DFT results

anatase-type ZrO2 (space group I41/amd), (001) facet, film 13.5 angstroms in thickness; HSE06@PBE; theoretical lowest direct bandgap 5.209 eV [experiment: bulk ZrO2 (monoclinic, P21/c): smallest direct gap 5.3 eV (electron energy loss spectroscopy)]